First-principles data

GGA-PBEsol predicts that Ni2Ag3 (C2/m) has a lattice constant a of 9.284 Å, a lattice constant b of 2.748 Å, a lattice constant c of 6.763 Å, a density of 10.38 g/cm³, a mean distance to the nearest neighbour of 2.531 Å and a β of the conventional cell of 125.1 °.
GGA-PBEsol predicts that a 2D sheet of ZrSnS4 has a lattice constant a of 3.629 Å, a lattice constant b of 6.379 Å, a mean distance to the nearest neighbour of 2.547 Å, a height between the outermost atoms of 2.932 Å and a mean distance from Zr to its 6 nearest neighbours of 2.566 Å.
r²SCAN predicts that ordered Si0.875Ge0.125 (P-43m) has a lattice constant a of 5.465 Å.
GGA-PBEsol gives Bi_Ge (site 2 of 15) in ordered Si0.0625Ge0.9375 (P3m1) (Bi doping level: 2.22%) a lattice constant a of 4.030 Å, a lattice constant c of 26.36 Å, a mean distance from the doped site to its 4 nearest neighbours of 2.712 Å and a change in volume per atom of 1.911 %.
r²SCAN gives W_Nb (next to 2 C and 4 N) in Nb2Ti3CN4 (Cm) (1-in-6 replacement) a lattice constant a of 10.12 Å, a lattice constant b of 3.052 Å, a lattice constant c of 7.517 Å, a mean distance from the doped site to its 6 nearest neighbours of 2.178 Å and a change in volume per atom of -0.570 %.
r²SCAN gives Li2CuP (P63/mmc) a lattice constant a of 3.997 Å and a lattice constant c of 7.728 Å. When it is measured, a = 4.048, c = 7.709 Å (150 K, diffraction).
r²SCAN predicts that Hg_In in ordered InSb0.75As0.25 (P-43m) (1-in-16 replacement) has a lattice constant a of 6.442 Å, a mean distance from the doped site to its 4 nearest neighbours of 2.767 Å and a change in volume per atom of -0.403 %.
GGA-PBE predicts that SnSi5C6 (P3m1) has a lattice constant a of 3.177 Å and a lattice constant c of 15.66 Å.
r²SCAN predicts that ordered AlP0.5As0.25Sb0.25 (R3m) has a lattice constant a of 4.026 Å and a lattice constant c of 39.60 Å.
GGA-PBE predicts that I_Se in ordered PdTeSe0.5S0.5 (Pm) (1-in-4 replacement) has a lattice constant a of 5.086 Å, a lattice constant b of 3.927 Å, a lattice constant c of 6.793 Å, a mean distance from the doped site to its 3 nearest neighbours of 2.787 Å and a change in volume per atom of 3.368 %.
r²SCAN predicts that GaTlTeSe (Ama2) has a lattice constant a of 6.656 Å, a lattice constant b of 11.93 Å and a lattice constant c of 11.84 Å.
GGA-PBE predicts that V4SrCs2O12 (P4/mmm) has a lattice constant a of 8.018 Å and a lattice constant c of 5.671 Å. Measurements on it find a = 7.916, c = 5.58 Å (diffraction).
GGA-PBE gives AlIn2P2Sb (I4mm) a lattice constant a of 3.708 Å and a lattice constant c of 20.67 Å.
r²SCAN predicts that Pd_Pt in pyrite-type PtAs2 (1-in-8 replacement) has a lattice constant a of 6.010 Å, a mean distance from the doped site to its 6 nearest neighbours of 2.511 Å and a change in volume per atom of 0.095 %.
r²SCAN gives Cl substituting for N (next to 1 Ti and 5 Zr) in Zr3TiN4 (P4/mmm) (1 in 16) a lattice constant a of 3.240 Å, a lattice constant c of 9.092 Å, a mean distance from the doped site to its 6 nearest neighbours of 2.502 Å and a change in volume per atom of 3.385 %.
DFT-LDA predicts that Zn_In in ordered In0.5Al0.5P0.5As0.5 (R3m) (1-in-7 replacement) has a lattice constant a of 4.001 Å, a lattice constant c of 19.98 Å, a mean distance from the doped site to its 4 nearest neighbours of 2.373 Å and a change in volume per atom of -2.109 %.
GGA-PBEsol predicts that Zn substituting for Al (site 1 of 4) in NaZrAl4 (Pm) (1 in 16) has a lattice constant a of 5.097 Å, a lattice constant b of 2.975 Å, a lattice constant c of 7.711 Å, a mean distance from the doped site to its 12 nearest neighbours of 2.986 Å and a change in volume per atom of -0.545 %.
GGA-PBE gives KLaTi2O6 (Amm2) a lattice constant a of 7.860 Å, a lattice constant b of 5.586 Å, a lattice constant c of 5.606 Å, a density of 4.989 g/cm³, a mean distance to the nearest neighbour of 2.066 Å and a mean distance from K to its 12 nearest neighbours of 2.873 Å.
GGA-PBEsol predicts that C substituting for N (site 4 of 6) in InAl5N6 (P3m1) (16.7% C) has a lattice constant a of 3.177 Å, a lattice constant c of 15.87 Å, a mean distance from the doped site to its 4 nearest neighbours of 2.013 Å and a change in volume per atom of 2.835 %.
GGA-PBE gives Br_S in ordered CdSe0.75S0.25 (P-43m) (1-in-4 replacement) a lattice constant a of 6.193 Å, a mean distance from the doped site to its 4 nearest neighbours of 2.961 Å and a change in volume per atom of 2.814 %.
GGA-PBE gives BiNaTe2 (R-3m) a lattice constant a of 4.510 Å and a lattice constant c of 22.91 Å.
r²SCAN gives C substituting for S (4-fold site) in KCu4S3 (P4/mmm) (1 in 12) a lattice constant a of 3.841 Å, a lattice constant c of 9.290 Å, a mean distance from the doped site to its 4 nearest neighbours of 1.898 Å and a change in volume per atom of -0.850 %.
GGA-PBEsol predicts that In_Ag in BiAgCs2F6 (Fm-3m) (1-in-4 replacement) has a lattice constant a of 9.382 Å, a mean distance from the doped site to its 6 nearest neighbours of 2.549 Å and a change in volume per atom of 2.067 %.
r²SCAN predicts that Sn_Bi (next to 3 Sb) in Bi5Sb3 (R3m) (Sn doping level: 5%) has a lattice constant a of 8.900 Å, a lattice constant c of 12.20 Å, a mean distance from the doped site to its 3 nearest neighbours of 2.965 Å and a change in volume per atom of -0.277 %.